DFT results

Crystal & Symmetry & System & Functional & Remark & net spin moment [μB per atom] & measured \\
\hline
CdNi$_2$Br$_6$ & P$\bar{3}$1m, No. 162 & - & SCAN & - & 0.44 & - \\
CoRu$_2$Au & P4/mmm, No. 123 & - & DFT (LDA) & doubtful & 0.19 & - \\
RuIrCo & P3m1, No. 156 & under 4 GPa & LAK & - & 0.76 & - \\
full-Heusler MnCo$_2$Ge & - & (111)-plane biaxial strain: +2%, cell clamped out of plane & rVV10 & - & 1.25 & unstrained MnCo2Ge (Fm-3m): saturation moment per atom = 1.25 μB (polycrystal, 4.2 K, magnetisation at 70 kOe) \\
TaWIr3Co3 & Amm2 & at 20 GPa & DFT-PBEsol & - & 0.00 & - \\
SnMn4Se2Te3 & I-4m2 & - & DFT-r2SCAN & - & 2.00 & - \\
NaRhF6 & R-3 & - & DFT-r2SCAN & - & 0.25 & - \\
Ca$_2$CoCuO$_4$ & Immm, No. 71 & ordered Immm structure with 100% unlike-atom pairs & DFT-PBEsol & - & 0.35 & - \\